[r2SCAN+D3(BJ)] Sn2WS4Se2 in P3m1, trigonal: mean atomic volume = 22.5 Å³/atom
[r2SCAN] BiSn4Ga2As in C2, monoclinic: mean atomic volume = 31.5 Å³/atom
[PET-OMat-S (machine-learned potential)] MnFeCo3Ni3 in Amm2: mean atomic volume = 11.1 Å³/atom
[SG4] Ir4Ta4CaBa3 in I4mm, tetragonal: mean atomic volume = 25.6 Å³/atom
[r2SCAN] PbZnY in P63/mmc, hexagonal: mean atomic volume = 24.1 Å³/atom
[r2SCAN] Zn3HgS2Se2 in Pmm2, orthorhombic: mean atomic volume = 22.6 Å³/atom
[optPBE-vdW] CsZn4N2As in P4/mmm: mean atomic volume = 18.3 Å³/atom
[HSE06] MgCu2SiSSe3 in Cm, Cm order with 50% unlike pairs: mean atomic volume = 21.5 Å³/atom
[LDA] AsOI in P-1, triclinic: mean atomic volume = 22.7 Å³/atom
[r2SCAN] Ni2SrP2 in I4/mmm, tetragonal: mean atomic volume = 16.8 Å³/atom
[MACE-MPA-0+D3(BJ) (machine-learned potential)] Cu2InYTe4 in P2/m, monoclinic: mean atomic volume = 26.7 Å³/atom
[r2SCAN] NiCaSi2 in P63/mmc, hexagonal: mean atomic volume = 17.2 Å³/atom
[HSE06] NiGe4 in P3121, trigonal: mean atomic volume = 16.5 Å³/atom
[r2SCAN] Fe3VTa2 in P63/mmc, hexagonal (remark: doubtful): mean atomic volume = 13.8 Å³/atom
[PET-OMAD-S (machine-learned potential)] W3MoO12 in I4mm, +1.2% uniaxial strain along [100]: mean atomic volume = 14.0 Å³/atom
[PBEsol] PtEuGe3 in I4mm, tetragonal: mean atomic volume = 19.6 Å³/atom [measured: volume = 20.05 Å³/atom (293 K, diffraction)]
[mBEEF] Sn2Pt5 in P4/mmm, tetragonal: mean atomic volume = 17.0 Å³/atom
[MACE-MPA-0 (machine-learned potential)] MoGe2 in Pnma: mean atomic volume = 16.2 Å³/atom [measured: volume = 15.65 Å³/atom (diffraction)]
[MACE-MPA-0 (machine-learned potential)] Cu2GeO3 in Imm2, orthorhombic: mean atomic volume = 12.5 Å³/atom
[r2SCAN] Ti4MnAg3 in P4/mmm: mean atomic volume = 16.2 Å³/atom
[PBEsol] AuAgCo4Zr6 in I4/mmm, tetragonal, -0.5% uniaxial strain along [001]: mean atomic volume = 16.7 Å³/atom
[MS1] ScSb in P63/mmc, started as NiAs type: mean atomic volume = 26.1 Å³/atom [measured: ScSb (Fm-3m): volume = 25.14 Å³/atom (diffraction)]
[r2SCAN] VMoSi in Pnma, orthorhombic: mean atomic volume = 13.7 Å³/atom
[EAM (force field)] Al3AgTi in P3m1, trigonal, at 15 GPa: mean atomic volume = 16.4 Å³/atom
[r2SCAN+D3(BJ)] CO2 in Pbcn (remark: doubtful): mean atomic volume = 14.3 Å³/atom [measured: CO2 (Pa-3): volume = 14.82 Å³/atom (150 K, diffraction)]
[PET-OMAD-S+D3(BJ) (machine-learned potential)] SiN2 in Pa-3, -2.4% biaxial strain in the (001) plane: mean atomic volume = 6.9 Å³/atom
[PET-OMAD-S (machine-learned potential)] rock-salt LuBi in Fm-3m, -0.5% uniaxial strain along [001]: mean atomic volume = 29.8 Å³/atom
[r2SCAN] Cu2NiBa in R3m, rhombohedral, +2% biaxial strain in the (0001) plane: mean atomic volume = 21.2 Å³/atom
[PET-MAD-S 1.6 (machine-learned potential)] NaGeP in P63mc, hexagonal: mean atomic volume = 21.3 Å³/atom
[PBEsol] FeMn in C2/m, monoclinic: mean atomic volume = 10.0 Å³/atom
[CHGNet 0.3.0 (machine-learned potential)] Mg3S2Te in P-3m1, -2% uniaxial strain along [11-20]: mean atomic volume = 20.6 Å³/atom
[HSE06] Ir2GaHf in Fm-3m, cubic: mean atomic volume = 15.7 Å³/atom